First-principles data

| crystal | symmetry | case | measured | method | remark | result |
|---|---|---|---|---|---|---|
| cubic NiSrO3 | Pm-3m, no. 221 | - | - | HSE06 hybrid DFT | - | density of electronic states g(E) within roughly 0.4 eV on either side of the Fermi level 0.285 states/eV per atom; maximum atom-resolved spin moment 1.060 Bohr magnetons |
| monoclinic Ru2NbTi | C2/m, no. 12 | - | - | HISS | - | density of electronic states g(E) within roughly 0.4 eV on either side of the Fermi level 0.497 states/eV per atom |
| orthorhombic ordered Mo0.5W1.5IrNi | Fmm2, no. 42 | - | - | DFT (PBEsol) | - | density of electronic states g(E) within roughly 0.4 eV on either side of the Fermi level 0.700 states/eV per atom; Hill shear modulus 145.2 GPa; Young's modulus E in the Hill approximation 377.9 GPa; maximum phonon frequency at Γ (simulation cell) 241.9 1/cm; energy relative to the composition-weighted average of Mo2IrNi and W2IrNi in their Pmmm forms -2.212 meV per atom; Voigt-Reuss-Hill Poisson ratio ν_VRH 0.301 |
| tetragonal Ga2AuCu5 | I4/mmm, no. 139 | - | - | HSE03 | - | density of electronic states g(E) within roughly 0.4 eV on either side of the Fermi level 0.246 states/eV per atom |
| orthorhombic GaAl2Ag3Au3Y3 | Imm2, no. 44 | +3.6% uniaxial strain parallel to [001] | - | HSE03 | - | density of electronic states g(E) within roughly 0.4 eV on either side of the Fermi level 0.324 states/eV per atom; strain energy Es 3.453 meV per atom; applied uniaxial stress (σ > 0 for tension) 1.410 GPa |
| triclinic SnGe2Si2C | P1, no. 1 | - | - | DFT (PBEsol) | - | density of electronic states g(E) within roughly 0.4 eV on either side of the Fermi level 0.082 states/eV per atom; maximum phonon frequency at Γ (simulation cell) 775.7 1/cm; energy relative to the composition-weighted average of Ge3Si2C and Sn3Si2C in their Imm2 forms -4.397 meV per atom |
| monoclinic Au3AgNb | Cm, no. 8 | - | - | DFT (PBEsol) | - | density of electronic states g(E) within roughly 0.4 eV on either side of the Fermi level 0.762 states/eV per atom; Hill shear modulus 36.64 GPa; Young's modulus E in the Hill approximation 102.8 GPa; maximum phonon frequency at Γ (simulation cell) 178.9 1/cm; energy relative to the composition-weighted average of NbAu4 and NbAg4 in their I4/m forms -33.88 meV per atom; Voigt-Reuss-Hill Poisson ratio ν_VRH 0.403 |
| tetragonal Co8B3C | P422, no. 89 | - | - | HISS | doubtful: the cell isn't fully relaxed | density of electronic states g(E) within roughly 0.4 eV on either side of the Fermi level 0.167 states/eV per atom; spin polarization around the Fermi energy 24.43 %; maximum atom-resolved spin moment 1.758 Bohr magnetons |
| tetragonal SnMnMg | P4/nmm, no. 129 | - | - | optPBE-vdW | - | density of electronic states g(E) within roughly 0.4 eV on either side of the Fermi level 0.594 states/eV per atom; maximum atom-resolved spin moment 3.163 Bohr magnetons |
| hexagonal NbTa5N6 | P-6, no. 174 | - | - | HSE06 hybrid DFT | doubtful | density of electronic states g(E) within roughly 0.4 eV on either side of the Fermi level 0.070 states/eV per atom |
| monoclinic GaAl2Zn6V3 | C2/m, no. 12 | (001) biaxial strain, ε = -0.75% | - | SOGGA11 | - | density of electronic states g(E) within roughly 0.4 eV on either side of the Fermi level 0.455 states/eV per atom; strain energy Es 1.343 meV per atom; mean in-plane stress (negative in compression) -1.718 GPa |
| tetragonal ordered Ti2Sn0.5Ge0.5AsTe2 | I-42m, no. 121 | - | - | GAM | - | density of electronic states g(E) within roughly 0.4 eV on either side of the Fermi level 0.589 states/eV per atom |
| orthorhombic AlAu2Zr | Immm, no. 71 | - | - | HSE03 | - | density of electronic states g(E) within roughly 0.4 eV on either side of the Fermi level 0.279 states/eV per atom |
| rhombohedral ordered Ta0.75Nb0.25Te2 | R-3m, no. 166 | - | - | DFT-LDA | - | density of electronic states g(E) within roughly 0.4 eV on either side of the Fermi level 0.616 states/eV per atom |
| tetragonal Y3La5Mg4 | I4/mmm, no. 139 | - | - | r2SCAN+SOC | - | density of electronic states g(E) within roughly 0.4 eV on either side of the Fermi level 1.157 states/eV per atom; energy relative to the composition-weighted average of MgLa2 and MgY2 in their P4/mmm forms -2.631 meV per atom |
| trigonal Nb5TaS6 | P-31m, no. 162 | - | - | DFT (PBEsol) | - | density of electronic states g(E) within roughly 0.4 eV on either side of the Fermi level 0.595 states/eV per atom; maximum phonon frequency at Γ (simulation cell) 396.5 1/cm; energy relative to the composition-weighted average of NbS and TaS in their P63/mmc forms -2.194 meV per atom |
| AlB2-type CrB2 | P6/mmm | - | ordered moment 0.5 μB (for Cr, in a cycloidal order, by neutron scattering, on a very thin sample) | r2SCAN meta-GGA | - | density of electronic states g(E) within roughly 0.4 eV on either side of the Fermi level 0.398 states/eV per atom; spin polarization around the Fermi energy 63.30 %; maximum phonon frequency at Γ (simulation cell) 900.2 1/cm; maximum atom-resolved spin moment 2.079 Bohr magnetons |
| orthorhombic AlNiPtCo2Si | I2_12_12_1, no. 24 | (100) biaxial strain, ε = -0.5% | - | optB88-vdW | - | density of electronic states g(E) within roughly 0.4 eV on either side of the Fermi level 0.918 states/eV per atom |
| orthorhombic SnCuAg | Pmc2_1, no. 26 | - | - | r2SCAN meta-GGA | - | density of electronic states g(E) within roughly 0.4 eV on either side of the Fermi level 0.315 states/eV per atom; direction-averaged Drude plasma frequency 6.378 eV; orientation-averaged ρλ product 12.12 10⁻¹⁶ Ω m² |
| La3SnP4 | Pm-3m | - | - | SCAN | doubtful | density of electronic states g(E) within roughly 0.4 eV on either side of the Fermi level 0.266 states/eV per atom |
| tetragonal Cu2ScO4 | I4_1/a, no. 88 | - | - | vdW-DF2 | - | density of electronic states g(E) within roughly 0.4 eV on either side of the Fermi level 0.491 states/eV per atom; maximum atom-resolved spin moment 0.001 Bohr magnetons |
| tetragonal ordered VNi2Al1.5Ga1.5 | I4/mmm, no. 139 | - | - | r2SCAN+rVV10 | - | density of electronic states g(E) within roughly 0.4 eV on either side of the Fermi level 0.490 states/eV per atom |
| Ti2NbIr9 | P-3m1 | - | - | TPSS | - | density of electronic states g(E) within roughly 0.4 eV on either side of the Fermi level 0.583 states/eV per atom |
| orthorhombic Pb3Fe3Ru3TiHf2 | Imm2, no. 44 | - | - | DFT (PBEsol) | - | density of electronic states g(E) within roughly 0.4 eV on either side of the Fermi level 0.469 states/eV per atom; Hill shear modulus 89.39 GPa; Young's modulus E in the Hill approximation 232.6 GPa; Voigt-Reuss-Hill Poisson ratio ν_VRH 0.301; longitudinal sound velocity vl (polycrystalline) 4.865 km/s; vt (polycrystal) 2.597 km/s |
| BaSrLaCa3 | I4/mmm | - | - | HSE12s | - | density of electronic states g(E) within roughly 0.4 eV on either side of the Fermi level 1.326 states/eV per atom; energy relative to the composition-weighted average of BaSr2Ca3 and BaLa2Ca3 in their P4/mmm forms 26.16 meV per atom |
| tetragonal Ru2LaSiGeN | I4mm, no. 107 | - | - | BEEF-vdW | - | density of electronic states g(E) within roughly 0.4 eV on either side of the Fermi level 0.482 states/eV per atom |
| antiperovskite InLa3C | - | - | - | OFR2 | - | density of electronic states g(E) within roughly 0.4 eV on either side of the Fermi level 0.730 states/eV per atom |
| tetragonal ordered Ta2Si0.25Ge0.75 | P422, no. 89 | - | - | TM | - | density of electronic states g(E) within roughly 0.4 eV on either side of the Fermi level 0.591 states/eV per atom |
| Ba2Sr2Cd4Si3Ge | I4mm | on the lattice of Ba2Sr2Mg4Si3Ge | - | GAM | - | density of electronic states g(E) within roughly 0.4 eV on either side of the Fermi level 0.207 states/eV per atom |
| WHf3Te8 | P-6m2 | - | - | r2SCAN-L | - | density of electronic states g(E) within roughly 0.4 eV on either side of the Fermi level 0.288 states/eV per atom |
| trigonal Sn4Ge7Si | P3m1, no. 156 | (0001) biaxial strain, ε = -2% | - | HSE06 hybrid DFT | - | density of electronic states g(E) within roughly 0.4 eV on either side of the Fermi level 0.122 states/eV per atom; mean in-plane stress (negative in compression) -2.721 GPa |
| Au4SnSiBi4 | Pm | - | - | DFT (PBEsol) | - | density of electronic states g(E) within roughly 0.4 eV on either side of the Fermi level 0.453 states/eV per atom; Hill shear modulus 11.82 GPa; Young's modulus E in the Hill approximation 33.44 GPa; maximum phonon frequency at Γ (simulation cell) 314.1 1/cm; energy relative to the composition-weighted average of Au2SnBi2 and Au2SiBi2 in their P21/m forms 12.67 meV per atom; Voigt-Reuss-Hill Poisson ratio ν_VRH 0.414 |